DFT results

Within r²SCAN+U, monoclinic CuV6O15 (No. 8) (remark: the magnetic order is undecided) is found to have a net spin moment of 0.05 μ_B/atom.
Experiment gives Na3Cu4S4 (Pbam) a volume of 17.96 Å³/atom (diffraction). orthorhombic Na3Cu4S4 (No. 55) was studied in r2SCAN, where its mean atomic volume equals 17.6 Å³ per atom.
Within r2SCAN, the (110) surface of CdSe (Fm-3m) is found to have a surface energy of 0.44 J/m^2.
Within r2SCAN, the (310) orthorhombic Mn9Fe4Ga11 surface (No. 65) is found to have a surface energy of 1.36 J/m^2.
The (211) surface of A15 Mo3Ge (Pm-3n) was studied in r2SCAN, where its surface energy equals 2.55 J/m^2.
Within r2SCAN, orthorhombic V2Al (No. 69) (remark: the magnetic order is undecided) is found to have a net spin moment of 0.00 μ_B/atom.
orthorhombic FeAlF5 (No. 71) was studied in PBEsol+DMFT at 600 K, paramagnetic, where its largest unscreened (instantaneous) local moment along one axis within DMFT equals 3.94 μB, its largest dynamically screened local magnetic moment along a single axis in the paramagnetic phase (DMFT) equals 3.93 μB and its PM-phase electronic gap within DMFT equals 5.0 eV.
Within r2SCAN, the (105) tetragonal Zr3GeO8 surface (No. 121) is found to have a surface energy of 1.57 J/m^2.
cubic Ru2TiGe (No. 225) was studied in r2SCAN, where its shear modulus of elasticity equals 133 GPa and its E-modulus equals 339 GPa.
Experimentally, Ba2ZrO4 (I4/mmm) has a volume of 17.16 Å³/atom (diffraction). Ruddlesden-Popper Ba2ZrO4 was studied in r2SCAN, where its mean atomic volume equals 16.9 Å³ per atom.
trigonal InSb2Se3 (No. 164) was studied in r²SCAN+rVV10, where its mean atomic volume equals 27.5 Å³ per atom.
Within r2SCAN, cubic NiCu7 (No. 225) is found to have a calculated band gap of 0.00 eV.
KNa2ScI6 (R3) was studied in diffusion Monte Carlo on cohesion (with LDA's fixed nodes), where its DMC cohesive energy equals 3.02 eV/atom.
triclinic V4O7F5 (No. 1) was studied in r²SCAN+U, where its shear modulus of elasticity equals 40 GPa and its E-modulus equals 80 GPa.
G-phase Hf6Co7Al16 was studied in r2SCAN, where its mass density equals 7.50 g/cm3, its decomposition energy (negative if stable) equals -9 meV per atom, its cohesive energy Ec equals 4.97 eV/atom and its DOS(EF) equals 0.56 per eV per atom.
the (10-1) beta-Ca2SiO4 surface was studied in r2SCAN, where its IP equals 6.10 eV.
CaIrO3-type Fe2O3 was studied in spin-polarised G0W0@HSE06 (with PBEsol+U's spin-orbit coupling added), where its conduction band edge spin splitting (HSE06+G0W0 with SOC) equals 0.24 eV, its HSE06+G0W0 band gap with spin-orbit coupling equals 2.63 eV and its onset of unoccupied d states measured from EC (G0W0+SOC, HSE06 starting point) equals 0.00 eV.
orthorhombic KCu2NbSe4 (No. 40) was studied in r²SCANh, where its calculated minimum direct band gap equals 2.27 eV, its mass density equals 4.54 g/cm3 and its decomposition energy (negative if stable) equals -1 meV per atom.
Within r2SCAN, rhombohedral Cu4MnSe4 (No. 166) is found to have a calculated band gap of 0.00 eV.
WC-type HfS (P-6m2) was studied in r2SCAN, where its mean atomic volume equals 17.1 Å³ per atom.
Within r²SCAN with spin-orbit coupling, rhombohedral Sb2TeSe2 (No. 160) is found to have a r2SCAN spin splitting at the valence band maximum of 112 meV, a r2SCAN spin splitting at the conduction band minimum of 318 meV, a CBM k-linear spin-splitting strength (r2SCAN+SOC) of 3.66 eV Å, a Rashba contribution to the spin texture at the conduction band edge (r2SCAN) of 100 % and a proportion of conduction band edge spin polarization along one axis, r2SCAN meta-GGA of 50 %.
triclinic KFe4Si3O12 (No. 1) was studied in r²SCAN+U, where its shear modulus of elasticity equals 30 GPa and its E-modulus equals 77 GPa.
monoclinic Hg2WO4 (No. 15) was studied in r²SCAN+U, where its net spin moment equals 0.00 μ_B/atom.
monoclinic Ag3F8 (No. 14) was studied in r2SCAN (remark: the magnetic order is undecided), where its highest magnetic moment on any atom equals 0.54 μB and its Js equals 0.08 T.